DFT results

crystal	symmetry	measured	functional	E_f [eV/atom]
monoclinic sodium orthothioborate	C2/c, #15	-	r2SCAN	-1.13
monoclinic Cu2SiS3	Cc	-	r2SCAN	-0.55
AgHgAsS3	Cc	-	r2SCAN	-0.19
tetragonal As2 Cu1 Sb1	I4̄2d, #122	-	r2SCAN+rVV10	0.06
monoclinic calcium metavanadate	C2/c, #15	CaV2O6 (C2/m): formation enthalpy = -2329.3 kJ/mol (single crystal, 298 K)	r2SCAN	-2.81
monoclinic Ni2 O8 Te3	C2/c, #15	-	r2SCAN+U	-1.23
orthorhombic O4 Sb1 Sc1	Cmmm, #65	-	r2SCAN	-2.55
CdMn2O4	I41/amd	-	r2SCAN+U	-1.85
laurionite-type strontium hydroxide iodide	-	-	r2SCAN	-2.04
famatinite (Cu₃SbS₄)	-	formation enthalpy = -248 kJ/mol (powder, 298 K, EMF)	r2SCAN	-0.31
orthorhombic Hg1 S3 Zn2	Fdd2, #43	-	r2SCAN	-0.71
monoclinic Al(OH)₂Cl·2H₂O	C2/c, #15	-	r2SCAN+rVV10	-1.54